{"compound": "TiGe2O6", "space_group": "C2", "system": "(001) surface, 11.7 Å film", "method": "hybrid DFT (HSE06)", "conduction band minimum below the vacuum level [eV]": 3.67}
{"compound": "rhombohedral nickel carbide(10-10) slab", "system": "3.9 Å film", "method": "DFT (r2SCAN)", "WF [eV]": 4.87}
{"compound": "zinc-blende ZnS(110) slab", "system": "9.6 Å film", "method": "HSE06@PBE", "conduction band minimum below the vacuum level [eV]": 3.45, "experiment": "electron affinity = 3.8 eV ((110) face, photoemission ionisation energy minus band gap)"}
{"compound": "orthorhombic GaIn2PSb2(010) slab", "space_group": "Imm2", "system": "20.0 Å film", "method": "DFT (PBE)", "mean nearest-neighbor separation [Å]": 2.610, "vertical distance between the film's topmost and bottommost nuclei [Å]": 18.19, "separation of the closest pair of atoms [Å]": 2.527}
{"compound": "tetragonal cesium lead bromide(100) slab", "space_group": "I4/mcm", "system": "7.9 Å film", "method": "PET-MAD-S 1.6 (machine-learned potential)", "specific surface energy [J/m^2]": 0.12}
{"compound": "Ba2TiSnO6", "space_group": "Pmm2", "system": "N substituting for O (site 5 of 5), 1 in 24", "method": "r²SCAN+D3(BJ)", "net spin magnetic moment per cell [μB]": 1, "largest on-site spin moment [μB]": 0.603}
{"compound": "B2 nickel monoaluminide", "space_group": "Pm-3m", "system": "Al_Ni^× defect, 32-atom cell, Ni-rich", "method": "DFT (LDA)", "remark": "doubtful: it includes the strain energy of another functional's geometry", "ΔEf [eV]": 2.93}
{"compound": "orthorhombic chromium(III) oxychloride", "space_group": "Pmmn", "system": "two-dimensional (2D) nanosheet, 1 layer", "method": "DFT (r2SCAN)", "mh* (harmonic average over directions) [mₑ]": 0.862, "largest on-site spin moment [μB]": 2.909}